First-principles data

Formula; Symmetry; Case; experiment; Theory; Remark; Result
SnPS3; Pc; -; -; rVV10; -; formation enthalpy -0.50 eV/atom
FeNiB2; Pmn2_1, No. 31; (001) plane strained biaxially by +2%; -; LDA; -; "longest B–neighbour distance in the first coordination sphere 2.202 Å; out-of-plane strain ε⊥ for the (001) orientation -1.558 %"
GeSi7; P-43m; -1.2% biaxial strain in the (001) plane; -; Tersoff (force field); -; "strain energy per atom 2.634 meV per atom; mean biaxial stress (tension positive) -1.744 GPa"
Ga4Te2SeS; -; two-dimensional (2D) nanosheet, uniaxial strain εxx = -2%, x ∥ shortest lattice vector; -; HSE06@PBE; -; calculated band-gap energy 2.18 eV
double perovskite Sr2MgWO6; I4/m, No. 87; (001) biaxial strain, ε∥ = +2%, ε⊥ = 0; unstrained Sr2MgWO6 (I4/m): highest zone-centre phonon = 857 cm⁻¹ (powder, Raman); r²SCAN; without LO-TO splitting; highest phonon wavenumber at q = 0 (without LO–TO splitting) 826 1/cm
LaTiNO2; Pmma, No. 51; -; -; r²SCAN; doubtful: it includes the strain energy of another functional's geometry; formation enthalpy -3.00 eV/atom
BeBrCl; Pbam; -1% uniaxial strain along [001]; -; r2SCAN+rVV10; -; calculated direct gap Eg,dir 6.376 eV
Ti4V3N7; C2/m, No. 12; ε_[100] = -1%, uniaxial; -; r²SCAN; -; average volume per atom 9.1 Å³ per atom
LaYRu6Si4; Pmmm, No. 47; -; -; PBEsol; -; longest Si–neighbour distance in the first coordination sphere 2.424 Å
ordered Hf0.25Zr0.75O2; P1, No. 1; ε_[001] = -3%, uniaxial; -; HSE06@PBE; -; calculated band-gap energy 5.68 eV
hexagonal FeSe; -; -; -; RPBE; -; "DOS within ~0.2 eV of EF 1.057 states/eV per atom; spin polarization around the Fermi energy -45.41 %; highest spin moment of any atom 2.409 μB"
LuPt4P2; P4_2/mnm, No. 136; -; -; PBEsol; -; softest optical mode frequency at q = 0 (negative if unstable) 25.29 1/cm
KSrCO3F; P-6m2, No. 187; ε_[0001] = +1.5%, uniaxial; unstrained KSrCO3F (P-6m2): volume = 16.07 Å³/atom (293 K, diffraction); PET-MAD-S 1.6+D3(BJ) (machine-learned potential); -; average volume per atom 15.9 Å³ per atom
FePt2Ni; P4/mmm, No. 123; -; -; rSCAN; -; "DOS within ~0.2 eV of EF 0.552 states/eV per atom; average band velocity magnitude at EF 4.621 10⁵ m/s; spin polarization around the Fermi energy -54.08 %; highest spin moment of any atom 3.357 μB"
InGaPSb; Pmm2; -; -; MACE-MPA-0 (machine-learned potential); -; softest optical mode frequency at q = 0 (negative if unstable) 62.41 1/cm
ordered Mo2Se0.75Te0.25; P3m1, No. 156; -; -; r²SCAN; doubtful: it includes the strain energy of another functional's geometry; formation enthalpy 0.28 eV/atom
B2 CoAl; -; -; -; PBEsol; -; "DOS within ~0.2 eV of EF 0.442 states/eV per atom; average band velocity magnitude at EF 3.137 10⁵ m/s"
Hf2TiCN2; I4mm, No. 107; (001) plane strained biaxially by +0.5%; -; PW91; -; DOS within ~0.2 eV of EF 0.323 states/eV per atom
ordered W0.5Mo0.5O3; I4/mmm, No. 139; -; -; PBEsol; -; "lattice parameter a 5.369 Å; unit cell dimension c 15.22 Å; crystallographic density Dx 5.689 g cm⁻³; ⟨dNN⟩ 1.876 Å; d_min(W–first shell) 1.856 Å; longest W–neighbour distance in the first coordination sphere 1.924 Å"
ordered Sn0.25Si0.75O2; C2, No. 5; -; -; HSE03; -; calculated band-gap energy 5.01 eV
SnIBr; P4/nmm, No. 129; -; -; PBE; -; calculated direct gap Eg,dir 1.685 eV
CuIn2Al3O8; Cm, No. 8; -; -; PBE; -; "lattice parameter a 17.10 Å; unit cell dimension b 3.270 Å; unit cell dimension c 5.744 Å; crystallographic density Dx 5.216 g cm⁻³; ⟨dNN⟩ 1.903 Å; lattice parameter β (conventional cell) 95.64 degrees"
Cu2GaAlO4; C2/m, No. 12; -; -; PBE; doubtful; hole effective mass (harmonic mean over directions) 1.457 m_e
SnO2; P6_222, No. 180; -; SnO2 (rutile, P42/mnm): band gap = 3.5 eV; HSE06; -; calculated direct gap Eg,dir 3.742 eV
La2VAlO6; P4/mmm, No. 123; -; -; MACE-MPA-0 (machine-learned potential); -; incompressibility 183 GPa
SrY2Si2; P4mm, No. 99; ε_[001] = -1%, uniaxial; -; PBE; -; average volume per atom 36.7 Å³ per atom
Au3AsS3; R3c, No. 161; -; -; LDA; doubtful; CBM effective mass 0.25 m_e
MgS; P6_3mc, No. 186; (0001) plane strained biaxially by +1%; unstrained MgS (Fm-3m): volume = 17.61 Å³/atom (diffraction); PET-OMat-S (machine-learned potential); -; average volume per atom 23.4 Å³ per atom
Li2TaNbO6; R3, No. 146; (11-20) plane strained biaxially by +0.75%; -; HSE06@PBE; -; calculated direct gap Eg,dir 5.436 eV
MgHgF4; Cmmm; +0.8% biaxial strain in the (100) plane; -; LDA; -; calculated band-gap energy 2.06 eV
half-Heusler NiFeSb; -; -; -; PBEsol; not the ground state; "DOS within ~0.2 eV of EF 1.869 states/eV per atom; average band velocity magnitude at EF 1.691 10⁵ m/s; spin polarization around the Fermi energy -78.96 %; shear modulus (VRH average) 27.86 GPa; Hill-averaged Young's modulus 77.95 GPa; C11 155.3 GPa"
ordered InP0.25As0.75; Cm, No. 8; -; -; PBEsol; -; softest optical mode frequency at q = 0 (negative if unstable) 38.54 1/cm